Computed values

monoclinic Li3TcN3 (space group P2_1/c, #14) / DFT (r2SCAN) / formation energy -0.6 eV/atom
rhombohedral SrAl2Sb2O7 (space group R32, #155) / hybrid DFT (HSE06) / theoretical least direct gap 4.69 eV / theoretical band gap with spin-orbit coupling 4.36 eV
cubic Sc31NbAg32 (space group Im-3m, #229), spin-paired calculation / DFT (r2SCAN) / theoretical band gap 0.0 eV
(010) orthorhombic MgHg2Se3 surface (space group Imm2, #44) / r2SCAN+rVV10 / semilocal electron affinity 5.58 eV / semilocal ionisation energy 6.07 eV
orthorhombic antiperovskite Ba3SiO / hybrid DFT (HSE06) / theoretical least direct gap 0.67 eV
monoclinic Bi2MgO4 (space group C2/m, #12) / G₀W₀@r2SCAN / theoretical band gap by G0W0 3.52 eV
tetragonal Fe2Co2Al (space group I4/mmm, #139) / DFT (r2SCAN) / largest atomic moment 2.92 μB / magnetisation 1.64 T / size of the spin polarisation at Fermi level 5 % / lead of parallel spins over the best other order 6 meV per magnetic atom
Ag3Rh2IrS6 (space group C2/m), neutral S vacancy, S-rich / DFT (r2SCAN) / formation energy 2.2 eV
monoclinic SrPbO2 (space group P2_1/m, #11) / rev-vdW-DF2 / theoretical least direct gap 2.34 eV
orthorhombic Rh2Cd2B (space group Cmcm, #63) / r2SCANh / net magnetic moment 0.0 μB/atom
TmAgS2 (space group I41md) / HSE06 with spin-orbit coupling where it matters, averaged at 300 K, over all directions (remark: without spin-orbit coupling) / mean hole mass in HSE06 0.59 mₑ
(001) tetragonal Fe6AlGe surface (space group P4/mmm, #123) / DFT (r2SCAN) / surface energy 2.1 J/m2
epsilon-VO(PO4) (space group Cc) / DFT (r2SCAN) / volume 12 Å³/atom; vs measured: VO(PO4) (Pnma): volume 11.87 Å³/atom (diffraction)
(110) cubic TiNb2Mo surface (space group Fm-3m, #225), slab: large / RPBE / adsorption energy of H by RPBE -0.88 eV / adsorption energy of OH by RPBE -1.749 eV / adsorption energy of H less that of OH by RPBE 0.87 eV
orthorhombic YIrSi (space group Pnma, #62) / DFT (r2SCAN) / shear modulus 81 GPa / Young's modulus 205 GPa
hexagonal Hf6NiAl2 (space group P-62m, #189) / DFT (r2SCAN) / theoretical band gap 0.0 eV
tetragonal Rb3Hg2Cl7 (space group I4/mmm, #139) / DFT (r2SCAN) / density 4.02 g/cm³ / energy above competing phases 22 meV/atom / cohesive energy 2.55 eV/atom
(20-1) monoclinic K4OsO4 surface (space group C2/m, #12) / DFT (r2SCAN) / adsorption energy of OH by r2SCAN -0.43 eV / adsorption energy of OOH by r2SCAN 2.58 eV / adsorption energy of OH less that of OOH by r2SCAN -3.009 eV
monoclinic ScV2O6 (space group C2/m, #12) / r2SCAN+U (remark: the magnetic order is undecided) / largest atomic moment 0.73 μB / magnetisation 0.12 T / lead of parallel spins over the best other order 0.0 meV per magnetic atom
tetragonal Ca2Ni6As5 (space group I4/mmm, #139) / DFT (r2SCAN) / volume 16 Å³/atom
tetragonal MnPt3 (space group I4/mmm, #139) / DFT (r2SCAN) / shear modulus 75 GPa / Young's modulus 202 GPa
tetragonal CrCuAl (space group P4/nmm, #129) / DFT (r2SCAN) / bulk modulus 109 GPa
Ca8Zn4Ge5Si3O28 (space group P1), (110) surface / band alignment in G0W0 (on r2SCAN's bands) (remark: from the mean of two faces 0.4 eV apart) / ionisation energy by G0W0 at the most stable face 8.70 eV / electron affinity by G0W0 at the most stable face 2.30 eV
(213) tetragonal K2TeBr2Cl4 surface (space group I4/m, #87) / r2SCAN+rVV10 / surface energy 0.2 J/m2